First-principles data

DFT-r2SCAN run on SnGe6Si (space group P3m1) finished: frequency of the lowest Γ-point optical mode (negative values denote imaginary frequencies) = 46.26 cm⁻¹, lattice thermal conductivity at 300 K, averaged over x, y and z = 30.14 W/(m K), in-plane (⊥ c) lattice thermal conductivity at 300 K = 34.85 W/(m K), c-axis κ_lat at 300 K = 20.70 W/(m K), average κL at 300 K (isotopically pure) = 34.24 W/(m K)
r2SCAN+rVV10 run on ScGe2SbSe2S3 (space group Cm) finished: mean atomic volume = 23.7 Å³ per atom
rMS-RPBEl run on NbZn2Mg (space group P4/mmm) finished: mean atomic volume = 16.3 Å³ per atom
PBEsol+D3(BJ) run on KGaGeSe4 (space group I-4) finished: E_form = -0.63 eV atom⁻¹
MACE-MPA-0 (machine-learned potential) run on Zn5S3SeTe (space group R3m) finished: elastic stiffness c44 = 20.80 GPa, Hill-averaged Poisson ratio = 0.310, polycrystalline longitudinal sound velocity = 4.404 km/s, polycrystalline transverse sound velocity = 2.310 km/s, θD^el = 272.0 K
rVV10 run on W3MoS4O4 (space group Pm), -1% uniaxial strain along [100] finished: mean atomic volume = 15.0 Å³ per atom
DFT-r2SCAN run on Ca3MgN (space group Pm-3m), on the lattice of Sr3MgN finished: electronic density of states near the Fermi level (within about 0.2 eV) = 0.643 states/eV per atom, ħω_p (directional average) = 3.252 eV, direction-averaged ρλ = 21.29 10⁻¹⁶ Ω m²
DFT-r2SCAN run on SrYZn4 (space group Immm) finished: mass density = 5.475 g/cm3, mean nearest-neighbor separation = 2.755 angstrom, unit-cell edge length a = 4.389 angstrom, lattice constant b = 7.769 angstrom, c-axis length = 7.793 angstrom, mean distance between the strontium site and the 12 closest atoms = 3.250 angstrom
PET-MAD-S 1.6 (machine-learned potential) run on CuBiOTe (space group P4/nmm) finished: frequency of the lowest Γ-point optical mode (negative values denote imaginary frequencies) = 39.39 cm⁻¹
r2SCAN+D3(BJ) run on alpha-AuO2F6, at 4 GPa finished: mean atomic volume = 11.5 Å³ per atom; vs measured: AuO2F6 (P-1) at ambient pressure: volume 13.27 Å³/atom (diffraction)
MACE-MPA-0 (machine-learned potential) run on Hf2NbAl (space group P4/mmm) (remark: without LO-TO splitting) finished: maximum zone-center phonon frequency (no LO-TO splitting) = 229 cm⁻¹
DFT-PBEsol run on Mg4GeSe4S (space group Cm) finished: average bond length from S to its 6 closest atoms = 2.664 angstrom, average bond length from Se to its 6 closest atoms = 2.732 angstrom
sX-LDA run on CdMg7S5Se3 (space group P3m1) finished: theoretical Eg^dir = 2.826 eV
DFT-r2SCAN run on Zr4CoCu (space group Cmmm) finished: mean atomic volume = 18.6 Å³ per atom
evGW@r2SCAN run on CsK2Br3 (space group Immm) finished: theoretical Eg^dir = 7.827 eV
DFT-PBEsol run on Y3Rh2Ag (space group P4/mmm), +0.75% biaxial strain in the (001) plane finished: frequency of the lowest Γ-point optical mode (negative values denote imaginary frequencies) = 58.06 cm⁻¹